Computed values

SnGe3Te4 (Cm), -1.5% biaxial strain in the (001) plane by AM05 (remark: doubtful: this method may have relaxed the cell to another structure than the given one) → computed lowest direct bandgap 0.475 eV
spinel Lu₂CdS₄, (001)-plane biaxial strain: -0.8% by DFT-PBE → computed lowest direct bandgap 1.114 eV; vs lab value: unstrained Lu2CdS4 (Fd-3m): band gap = 2.5 eV (powder, 300 K, optical)
Al1 In1 N2 (Cm), (001)-plane biaxial strain: +1.6% by HSE06@PBE → computed lowest direct bandgap 2.187 eV; vs lab value: Al0.5In0.5N (alloy, wurtzite, P63mc): optical gap = 2.56 eV (film, sputtered on sapphire, degenerate n-type 10^20-10^21 cm-3, Burstein-Moss shifted)
zinc-blende GaP (F4̄3m), +1% axial strain in the [110] direction by GW (G₀W₀@PBE) → computed lowest direct bandgap 2.663 eV; vs lab value: unstrained GaP (F-43m): smallest direct gap = 2.9 eV (0 K)
Ba3 O9 Sn2 Zr1 (P4/mmm), under 4 GPa by HSE06@PBE → computed lowest direct bandgap 3.742 eV
Ba2BiTaO6 (R-3) by DFT (LDA) → computed lowest direct bandgap 2.554 eV; vs lab value: Ba2BiTaO6 (R-3): band gap = 3.2 eV (film, 40 nm, optical absorption)
Mo4 Se5 Te3 (P3m1) by HSE06@PBE → computed lowest direct bandgap 1.373 eV
NaLiTa2O6 (Fm-3m) by DFT-PBE → computed lowest direct bandgap 2.190 eV